Simulation summary

Crystal & Space group & Case & observed & Theory & Remark & Theoretical band gap [eV] \\
\hline
r-BN & - & +1% uniaxial strain along [11-20] & unstrained BN (3-layer polytype, R3m): optical gap = 5.95 eV (8 K, micro-photoluminescence) & r2SCAN+rVV10 & - & 4.56 \\
HfGeO$_4$ & I4$_1$/a & - & - & HSE06 & - & 6.18 \\
CaZn$_2$As$_2$ & P$\bar{3}$m1 & - & - & HSE06 & - & 1.33 \\
ZrS & P4/nmm & +1.6% biaxial strain in the (110) plane & unstrained ZrS (NaCl type, Fm-3m): band gap = 0 eV (a metal, no gap) & rSCAN & - & 0.00 \\
ZrV2N & P4/nmm & on the lattice of ZrTa2N & - & LDA+SOC & - & 0.00 \\
LiZnP & P6$_3$mc & - & LiZnP (F-43m): band gap = 2.04 eV (optical measurement at room temperature) & DD-r2SCANH & - & 2.10 \\
GaBP2 & P3m1 & +2% uniaxial strain along [1-100], other dimensions held & - & M06-SX & - & 1.03 \\
Sn$_3$CSi & R3m & - & - & r2SCAN+SOC & - & 0.00 \\
LaCu$_2$Hg$_2$ & Fmmm & - & - & HSE06 & - & 0.00 \\
BaIr & R$\bar{3}$m & at 6 GPa & - & PBEsol & - & 0.00 \\
BaAu$_2$P$_4$ & Fddd & -1% biaxial strain in the (010) plane & - & evGW0@r2SCAN & doubtful: the k-points may have missed a band edge, or a crossing of bands & 0.72 \\
NaGaSeTe & I212121 & - & - & SCAN+rVV10 & - & 2.03 \\
La$_2$AlSi & Amm2 & - & - & LDA & - & 0.00 \\
Mg$_2$HgZn$_2$Te$_5$ & R3m & at 2 GPa & - & HLE17 & - & 1.31 \\
In$_2$TiF$_6$ & C2/m & +3% shear strain between [001] and [010] & - & LDA & doubtful: the cells may differ in a second way, such as a distortion that only some of them made, so their differences needn't come from the stated change & 1.24 \\
AuCu4Sn & F-43m & - & - & r2SCAN & - & 0.00 \\